Calculations on FeCoSi (Pnma) with PBEsol (remark: doubtful: the run may have ended in a false, metastable or unconverged electronic or spin state) yield a lattice constant a of 4.800 Å, a lattice constant b of 3.718 Å, a lattice constant c of 7.034 Å, a density of 7.559 g/cm³, a mean distance to the nearest neighbour of 2.308 Å and a shortest distance from Si to its first shell of neighbours of 2.283 Å. Experiment gives it a = 4.942, b = 3.776, c = 7.172 Å (powder, Guinier X-ray diffraction, on the paper's own axes). With r²SCAN, we obtain for infinite-layer SrCuO₂ (+1.5% uniaxial strain along [001]) a density of states within about 0.2 eV of the Fermi level of 0.172 states/eV per atom, a mean Fermi velocity of 6.957 10⁵ m/s, an energy relative to the unstrained cell of 1.510 meV/atom and a uniaxial stress, positive in tension of 2.456 GPa. With TASK, we obtain for HfNF (No. 166) a hole mass (harmonic mean over directions) of 1.320 m_e. With PBEsol, we obtain for MoNiCu₅ (No. 8) a formation energy of 0.16 eV/atom. Calculations on Sr₄Pd₈Bi₃Sb (No. 42) (+1.5% biaxial strain in the (010) plane) with r2SCAN+SOC yield a density of states within about 0.4 eV of the Fermi level of 0.446 states/eV per atom. With PET-MAD-S 1.6 (machine-learned potential), we obtain for Ta3VC2P2 (P-3m1) a shear modulus (Hill average) of 129.5 GPa, a Young's modulus (Hill average) of 322.4 GPa, an elastic constant C11 of 331.9 GPa, an elastic constant C12 of 128.3 GPa, an elastic constant C13 of 147.2 GPa and an elastic constant C33 of 398.1 GPa. Calculations on IrAg₆ (No. 139) with PET-OMat-S (machine-learned potential) yield an elastic constant C44 of 39.00 GPa, a Poisson's ratio (Hill average) of 0.374, a longitudinal speed of sound in a polycrystal of 3.570 km/s, a transverse speed of sound in a polycrystal of 1.601 km/s and an elastic Debye temperature of 208.4 K. With PET-OMat-S (machine-learned potential), we obtain for TiCo5Ge4 (P4/mmm) an elastic constant C44 of 26.74 GPa, a Poisson's ratio (Hill average) of 0.417, a longitudinal speed of sound in a polycrystal of 4.670 km/s, a transverse speed of sound in a polycrystal of 1.766 km/s and an elastic Debye temperature of 256.0 K. With SOGGA11, we obtain for WCoPt₂ (No. 139) (spins ferromagnetic) (remark: doubtful: it includes the strain energy of another functional's geometry) a formation energy of -0.23 eV/atom. With r²SCAN, we obtain for Cr₃FeCo₄ (No. 139) (+3% biaxial strain in the (001) plane, other dimensions held) (remark: doubtful) a computed band gap of 0.00 eV. With PET-OMat-S (machine-learned potential), we obtain for Ag3Pd3InSb (Imm2) a volume of 18.0 Å³/atom. Calculations on Ta2SnO6 (C2/c) with r²SCAN yield a volume of 13.0 Å³/atom. Measurements on Ta2SnO6 (Cc) find a volume of 12.85 Å³/atom (diffraction).